{"compound": "tetragonal Ti4VIn3", "space_group": "I4/mmm", "system": "+3% [100] uniaxial strain", "method": "PBEsol", "calculated bandgap energy [eV]": 0.00}
{"compound": "Pb4GeS2Se3", "space_group": "R-3m", "system": "-1% biaxial strain in the (11-20) plane", "method": "HSE06", "calculated bandgap energy [eV]": 0.54}
{"compound": "D022 VAl3", "space_group": "I4/mmm", "method": "HSEsol", "calculated bandgap energy [eV]": 0.00}
{"compound": "ZrTaCoNi3", "space_group": "Cc", "method": "PBEsol", "calculated bandgap energy [eV]": 0.00}
{"compound": "W3ZrS7Te", "space_group": "P3m1", "system": "+1.6% biaxial strain in the (0001) plane, other dimensions held", "method": "GFN1-xTB (tight binding)", "remark": "doubtful: so small a gap may close between the k-points", "calculated bandgap energy [eV]": 0.02}
{"compound": "rocksalt LuBi", "space_group": "Fm-3m", "method": "HISS", "calculated bandgap energy [eV]": 0.00, "lab value": "band gap = 0 eV (metallic, no gap)"}
{"compound": "Bi2Ge3O9", "space_group": "P63/m", "system": "-3.6% biaxial strain in the (11-20) plane", "method": "TM", "calculated bandgap energy [eV]": 3.22}
{"compound": "orthorhombic Y3Ni4Pb4", "space_group": "Immm", "system": "constrained to the Y3Ni4Ge4 lattice", "method": "HSE06", "calculated bandgap energy [eV]": 0.00}
{"compound": "triclinic AlGaP2Te4Se4", "space_group": "P1", "system": "+0.5% [100] uniaxial strain", "method": "HSE06", "calculated bandgap energy [eV]": 1.48}
{"compound": "MoMnPt4Al2", "space_group": "P4mm", "method": "HSE06", "calculated bandgap energy [eV]": 0.00}
{"compound": "monoclinic SnWO5", "space_group": "C2", "system": "+1% [010] uniaxial strain", "method": "HSE06", "calculated bandgap energy [eV]": 3.82}
{"compound": "tetragonal Co2NiGa", "space_group": "P4/mmm", "method": "SCAN", "calculated bandgap energy [eV]": 0.00}
{"compound": "Cu2Sb-type MnAlGe", "space_group": "P4/nmm", "system": "-1% uniaxial strain along [100]", "method": "PBEsol+DMFT", "calculated bandgap energy [eV]": 0.00, "lab value": "unstrained MnAlGe (P4/nmm): band gap = 0 eV (metallic, no gap)"}
{"compound": "MgHg2Be2Se5", "space_group": "I-4m2", "method": "HSE06", "calculated bandgap energy [eV]": 1.70}
{"compound": "cubic HgSnBi2", "space_group": "Pm-3m", "method": "HSE06", "calculated bandgap energy [eV]": 0.00}
{"compound": "tetragonal MgZnSe2", "space_group": "P4/mmm", "method": "HSE06", "calculated bandgap energy [eV]": 0.00}
{"compound": "orthorhombic Sr12Ag2MgIn", "space_group": "Cmmm", "method": "mBEEF", "calculated bandgap energy [eV]": 0.00}
{"compound": "cubic CaLaAuCd", "space_group": "F-43m", "system": "constrained to the CaLaAuZn lattice", "method": "HSE06", "calculated bandgap energy [eV]": 0.00}
{"compound": "TiIrCoCu", "space_group": "F-43m", "method": "HSE06", "calculated bandgap energy [eV]": 0.00}
{"compound": "monoclinic SnF4", "space_group": "C2/c", "method": "GW (G0W0@r2SCAN)", "calculated bandgap energy [eV]": 6.67}
{"compound": "octafluoronaphthalene (C10F8)", "system": "+1.6% [010] uniaxial strain", "method": "HISS", "calculated bandgap energy [eV]": 4.29}
{"compound": "tetragonal Ni5GaP", "space_group": "P4/mmm", "method": "HSE12s+SOC", "calculated bandgap energy [eV]": 0.00}
{"compound": "NaMgBiI6", "space_group": "P312", "method": "HSE06", "calculated bandgap energy [eV]": 3.47}
{"compound": "rhombohedral Cd2Pb3S3Se2", "space_group": "R-3m", "method": "r2SCAN", "calculated bandgap energy [eV]": 1.08}